HSEsol+SOC gives yttrium hafnium zirconium nitride (Y₄HfZrN₆) (space group C2/m, monoclinic) (-1.2% (001) biaxial strain) a volume of 12.9 Å³ per atom.
HSE06 predicts that intermetallic Ir₄Pd (space group I4/m, tetragonal) has a volume of 14.1 Å³ per atom.
r2SCAN gives Na₃La₃S₃Te₂Se (space group Cm, monoclinic) a volume of 29.0 Å³ per atom.
MACE-MPA-0 (machine-learned potential) predicts that manganese lead oxide (MnPbO₃) (space group R3̄, rhombohedral) has a volume of 16.9 Å³ per atom.
LDA predicts that ZrNbC (space group R3m) has a volume of 14.9 Å³ per atom.
LDA predicts that copper tin lead sulfide (Cu₄SnPbS₆) (space group Cm, monoclinic) has a volume of 19.5 Å³ per atom.
r2SCAN gives B₅N₂PAs₂ (space group R3m, rhombohedral) a volume of 10.2 Å³ per atom.
HSE06 gives Mn3GaC (space group Pm-3m) a volume of 14.3 Å³ per atom. Experiment gives it a volume of 11.83 Å³/atom (diffraction).
EAM (force field) gives intermetallic Pt₃Ni₂Au (space group P4/mmm, tetragonal) (P = 10 GPa) a volume of 13.1 Å³ per atom.
r2SCAN gives intermetallic WCu₂Ni (space group P4/mmm, tetragonal) a volume of 12.5 Å³ per atom.
PET-MAD-S 1.6 (machine-learned potential) gives RaMg₂SeS₂ (space group Immm, orthorhombic) a volume of 25.2 Å³ per atom.
vdW-DF gives strontium magnesium nitride (SrMg₂N₂) (space group P3̄m1, trigonal) (-1% (0001) biaxial strain) a volume of 15.1 Å³ per atom.
MACE-MPA-0 (machine-learned potential) gives TiTe (space group P-6m2) a volume of 21.1 Å³ per atom. Experimentally, TiTe (P63/mmc) has a volume of 20.34 Å³/atom (diffraction).
r2SCAN+SOC gives intermetallic SrPt₂Cd₃ (space group P6/mmm, hexagonal) a volume of 22.0 Å³ per atom.
HSE06 predicts that cesium lithium zinc sulfide (CsLiZnS₂) (space group C2/c, monoclinic) has a volume of 23.6 Å³ per atom.
r2SCAN+SOC predicts that intermetallic TiPtGa (space group P6₃/mmc, hexagonal) has a volume of 15.2 Å³ per atom.